Simulation summary

According to HSE06 hybrid DFT, BaNiIrSi2 (I-4m2) has an electronic density of states near the Fermi level (within about 0.2 eV) of 0.371 states/eV per atom.
According to r2SCAN+rVV10, LaOs2Zn2C (P4/mmm) has a ΔE_f of -0.21 eV per atom.
According to DFT (PBEsol), barium rhodium boride (BaRh2B2) (I4/mmm) has a cell volume per atom of 17.1 Å3/atom. In the lab, it shows a volume of 17.24 Å³/atom (diffraction).
According to r2SCAN meta-GGA, Nb3Cu (Cmmm) has a cell volume per atom of 16.5 Å3/atom.